First-principles data

r2SCAN with independent particles and HSE06's gap, where absorption reaches 1 per μm gives monoclinic Ba3W2O9 in C2/c (gap: HSE06, wavelength: 589, thickness: 500) a photon energy at which the absorption coefficient reaches 1 μm⁻¹ of 4.57 eV.
HSE predicts that monoclinic Sr2LuBiO6 in P21/c has a calculated direct band gap of 4.09 eV, a theoretical density of 7.53 g/cm3 and a ΔE vs. competing phases of -48 meV/atom.
HSE predicts that triclinic AgZn3InS5 in P1 has a calculated band gap Eg of 2.41 eV.
r²SCAN predicts that the (201) surface plane of monoclinic Ta2Cr2C3 in C2/m has a WF of 3.87 eV.
PET-MAD, by classical dynamics predicts that tetragonal Ga2SnTe in I-42d (temperature: 800) has a mean αL (300–800 K) from uMLIP molecular dynamics of 11.1 ppm/°C.
r2SCAN, from the Fermi surface gives Ti4V3 in P21/m an average plasma frequency of 2.30 eV.
the RPA on the bulk modulus (on r2SCAN's orbitals) gives CrB-type WB a B_RPA of 356 GPa. In experiments on WB (I41/amd), the bulk modulus is 381 GPa (powder, radial X-ray diffraction in a diamond anvil cell to 36 GPa).
GGA-PBEsol predicts that the (001) surface plane of orthorhombic CaMg4Zn in Pmma has a WF of 3.12 eV.
HSE gives monoclinic Ga2O3 a calculated direct band gap of 4.17 eV, a calculated band-gap energy (incl. SOC) of 4.17 eV, a theoretical density of 5.91 g/cm3 and a ΔE vs. competing phases of -315 meV/atom. In experiments on it, the smallest direct gap is 4.76 eV (β, monoclinic), the band gap is 4.6 eV (beta, monoclinic, powder, 300 K, diffuse reflectance) and the density is 5.88 g/cm³ (beta).
r²SCAN gives the (111) surface of LiAg3O4 in P-1 a WF of 6.08 eV.
r²SCAN predicts that Ni5InAs in P4/mmm has a mean imaginary relative permittivity ε″ due to interband transitions in the 800–2500 nm range of 62.2, a ⟨σ_abs⟩/V over the 700–1350 nm band for a small sphere in H₂O of 3.7 μm² per μm³ and a ⟨σ_abs⟩/V over the 400–700 nm band for a small sphere in H₂O of 20.2 μm² per μm³.
DD-r2SCANH with spin-orbit coupling gives cristobalite-type BAsO4 a difference between the lowest direct and fundamental band gaps (E_dir − Eg) in DD-r2SCANH of 0.41 eV.
r²SCAN gives the (021) surface plane of monazite-type BiPO4 (remark: perhaps lowered by a distortion) a surface energy of 0.56 J/m².
r2SCAN+U gives double perovskite Ba2NiWO6 (remark: without LO-TO splitting) a top zone-centre optical mode of 814 cm-1. Measurements on Ba2NiWO6 (Fm-3m) find a highest zone-centre phonon of 816 cm⁻¹ (powder, Raman).
r²SCAN predicts that tetragonal Nb3B2 in P4/mbm has a TD-DFT optical penetration depth δp at λ = 30.4 nm of 6.3 nm, a TD-DFT optical penetration depth δp at λ = 58.4 nm of 8.3 nm, a R(30.4 nm) from TDDFT of 4.47 % and a R(58.4 nm) from TDDFT of 37.1 %.
GGA-PBEsol gives orthorhombic Ca4Cu in Cmcm a G-modulus of 12 GPa and a Young's modulus E of 30 GPa.
r2SCAN, with independent particles gives orthorhombic Ti6ON2 in Pnnm an imaginary refractive index k of the film at 365 nm of 2.40 and a Re(ñ) of the film at 365 nm of 2.23.
r²SCAN gives orthorhombic Sc5Ag2Si8 in Imm2 an E_f of -0.41 eV/atom.
r²SCAN predicts that the (111) surface plane of orthorhombic Ho4GeSi3 in Pmm2 has a surface energy of 1.18 J/m².
r²SCAN gives triclinic Y2CuGe4O12 in P-1 a G-modulus of 43 GPa and a Young's modulus E of 114 GPa.
Boltzmann equation in r2SCAN+rVV10 predicts that tetragonal Ag2InGaS4 in I-4 has a relative coherence contribution to the lattice thermal conductivity at 300 K (BTE, r2SCAN) of 16.58 %, a ratio of maximum to minimum directional lattice thermal conductivity at 300 K from the Boltzmann transport equation with the r2SCAN functional of 1.20, a smallest principal value of the lattice thermal conductivity tensor at 300 K from the Boltzmann transport equation with r²SCAN of 0.60 W/(m·K), an average relative linewidth ⟨Γ/ω⟩ at 300 K from the r2SCAN phonon Boltzmann equation of 3.75 % and a lattice thermal conductivity (κxx + κyy + κzz)/3 at 300 K (r2SCAN, BTE) of 0.68 W/(m·K).
GGA-PBEsol predicts that monoclinic WGeAs in C2/m has an atomic volume of 16.6 Å³/atom.
GGA-PBEsol predicts that B11 TiCu has an E_f of -0.14 eV/atom. Experiment gives TiCu (P4/nmm) a formation enthalpy of -22.2 kJ/mol (powder, calorimetry).
r2SCAN+rVV10 gives cubic BiNiSe in F-43m an atomic volume of 21.0 Å³/atom.